First-principles data

CoMn2OsO6 in No. 1 | r²SCAN+U | mean atomic volume: 11 Å³/atom
NaCaAsO4 in No. 62 | G0W0 from r²SCAN | calculated smallest vertical QP gap minus fundamental QP gap (G₀W₀ without e–h interaction): 0.00 eV
Ga2AlN3 in No. 36 | DD-RSH-CAM with spin-orbit coupling | calculated band gap: 4.6 eV; vs lab value: Ga2AlN3 (alloy, P63mc): band gap = 4.09 eV (film, photoluminescence peak)
Rb2TaF7 in No. 115 | DFT (PBE) | magnetic moment: 0.0 Bohr magnetons per atom
LaIrTe in Pnma | r2SCAN meta-GGA | E_f: -1.1 eV per atom
sodium fluoborate in No. 152 | r2SCAN meta-GGA | D_calc: 2.62 g/cc | cohesive energy (E_coh): 4.96 eV per atom; vs lab value: NaBF4 (Cmcm): density = 2.47 g/cm³ (293.15 K)
Tl3SbTeSe2 in P212121 | HSE06 hybrid DFT | calculated minimum direct energy gap: 1.50 eV
Mg2Pt2Ga in No. 71 | DFT (PBE) | E_f: -0.8 eV per atom
KNiAs in P63/mmc | r²SCAN+rVV10 | mean atomic volume: 23 Å³/atom
UAuSb2 in No. 129 | r2SCAN meta-GGA | D_calc: 11.39 g/cc | formation energy ΔE_cp relative to the most competing phases: -3 meV/atom | cohesive energy (E_coh): 3.99 eV per atom | total density of states (TDOS) at E_F: 0.50 per eV per atom
LiMnNiSn in No. 216 | DFT (PBE) | mean atomic volume: 14 Å³/atom
beryllium dibromide in No. 29 | HSE06+D3 | mean atomic volume: 24 Å³/atom; vs lab value: BeBr2 (Ibam): volume = 26.77 Å³/atom (diffraction)
CaSO4·2H2O in No. 15 | r2SCAN meta-GGA | calculated minimum direct energy gap: 6.55 eV
Ra2TaMoO6 in Fm-3m | r²SCAN+U | mean atomic volume: 14 Å³/atom
LiBaVO4 in No. 9 | r²SCAN+rVV10 | D_calc: 4.09 g/cc | cohesive energy (E_coh): 5.81 eV per atom
Li3Sc3Pt2Sn3 in No. 156 | r2SCAN meta-GGA | E_f: -0.8 eV per atom